Calculated properties

Within DD-RSH-CAM, Sr2CaPbSe4 [P2/m] is found to have a calculated widest gap in the density of states around E$_{F}$ of 3.367 eV and a calculated HOMO-LUMO gap of 3.367 eV.

A boron-on-silicon substitution (BSi) in wurtzite-stannite Cu$_{2}$MgSiS$_{4}$ (substitution level 1/4) was studied in WC, where its calculated widest gap in the density of states around E$_{F}$ equals 2.137 eV and its calculated HOMO-LUMO gap equals 0.000 eV. As measured, undoped Cu2MgSiS4 (orthorhombic, Pmn21) has a band gap of 3.2 eV.

Within GW (G₀W₀@r2SCAN), a sulfur-on-oxygen substitution (SO) (site 4 of 8) in Zn$_{3}$Cd$_{2}$Mg$_{3}$O$_{8}$ [Cm, no. 8] (substitution level 1/16) is found to have a calculated widest gap in the density of states around E$_{F}$ of 2.009 eV and a calculated HOMO-LUMO gap of 2.009 eV.

Within BEEF-vdW, a neutral N vacancy (site 2 of 3) in ScGa3Al2N6 [P-4m2] (48-atom cell) (remark: doubtful: the moment doesn't fit the electron count, so bands are partly filled on this k-mesh) is found to have a calculated widest gap in the density of states around E$_{F}$ of 1.842 eV and a calculated HOMO-LUMO gap of 0.000 eV.

The neutral silver self-interstitial (Ag$_{i}$) in GaAuAg$_{2}$F$_{6}$ [C2/m, no. 12] (supercell of 30 atoms) was studied in TASK, where its calculated widest gap in the density of states around E$_{F}$ equals 1.207 eV and its calculated HOMO-LUMO gap equals 0.000 eV.

Within DFT-r2SCAN, a bismuth-on-tellurium substitution (BiTe) in K$_{2}$TeBr$_{4}$I$_{2}$ [I4/m, no. 87] (substitution level 1/4) (remark: doubtful: the moment doesn't fit the electron count, so bands are partly filled on this k-mesh) is found to have a calculated widest gap in the density of states around E$_{F}$ of 1.986 eV and a calculated HOMO-LUMO gap of 0.000 eV.

Within DFT-HSE06, a gallium atom occupying a zinc lattice site in Cs3ZnH5 [#140] (1 in every 4 substituted) is found to have a calculated widest gap in the density of states around E$_{F}$ of 3.390 eV and a calculated HOMO-LUMO gap of 0.000 eV.

A germanium-on-nitrogen substitution (GeN) in Mg$_{2}$CaN$_{2}$ [P$\bar{3}$m1, no. 164] (substitution level 1/18) was studied in MVS, where its calculated widest gap in the density of states around E$_{F}$ equals 1.800 eV and its calculated HOMO-LUMO gap equals 0.000 eV. Experimentally, undoped Mg2CaN2 (trigonal P-3m1) has a band gap of 3.2 eV (powder, 300 K, diffuse reflectance).

Al$_{2}$Ru [Fddd, no. 70] was studied in DFT-HSE06, where its calculated widest gap in the density of states around E$_{F}$ equals 0.628 eV and its calculated HOMO-LUMO gap equals 0.628 eV. Experiment gives Al2Ru (Fddd) a band gap of 0.3 eV (polycrystal, 95% dense, Arrhenius fit of resistivity above 500 K).

An arsenic-on-sulfur substitution (AsS) (site 3 of 3) in α-Gd$_{2}$S$_{3}$ (substitution level 1/24) was studied in r2SCANh, where its calculated widest gap in the density of states around E$_{F}$ equals 0.853 eV, its calculated HOMO-LUMO gap equals 0.853 eV, its total magnetization of the cell equals 113 μB and its maximum atom-resolved spin moment equals 7.072 μB. In the lab, undoped Gd2S3 (phase not stated) shows a band gap of 2.55 eV.

An indium-on-aluminum substitution (InAl) (site 2 of 4) in Al$_{4}$NP$_{2}$As [Pmm2, no. 25] (substitution level 1/16) was studied in r2SCAN0, where its calculated widest gap in the density of states around E$_{F}$ equals 2.332 eV and its calculated HOMO-LUMO gap equals 2.332 eV.

A zinc-on-copper substitution (ZnCu) in Cu$_{2}$PtC$_{6}$N$_{8}$H$_{6}$ [P$\bar{3}$m1, no. 164] (substitution level 1/6) was studied in PBE0-1/3, where its calculated widest gap in the density of states around E$_{F}$ equals 3.141 eV, its total magnetization of the cell equals 1 μB and its maximum atom-resolved spin moment equals 0.146 μB.

SbSeCl [P21/m] was studied in rev-vdW-DF2, where its calculated widest gap in the density of states around E$_{F}$ equals 0.734 eV and its calculated HOMO-LUMO gap equals 0.734 eV.

Within DFT-HSE06, an antimony-on-tellurium substitution (SbTe) (site 2 of 3) in Pb$_{6}$SSe$_{2}$Te$_{3}$ [P1, no. 1] (substitution level 1/6) is found to have a calculated widest gap in the density of states around E$_{F}$ of 0.468 eV and a calculated HOMO-LUMO gap of 0.000 eV.

Sn$_{2}$Hf$_{3}$S$_{2}$Se$_{8}$ [P$\bar{3}$m1, no. 164] was studied in mBEEF, where its calculated widest gap in the density of states around E$_{F}$ equals 0.558 eV and its calculated HOMO-LUMO gap equals 0.558 eV.

Within HISS, a chromium-on-copper substitution (Cr$_{Cu}$) (4-fold site) in mcbirneyite (V$_{2}$Cu$_{3}$O$_{8}$) (substitution level 1/6) (remark: doubtful) is found to have a calculated widest gap in the density of states around E$_{F}$ of 3.115 eV. As measured, undoped V2Cu3O8 (P-1) has a band gap of 2.18 eV (powder, diffuse reflectance).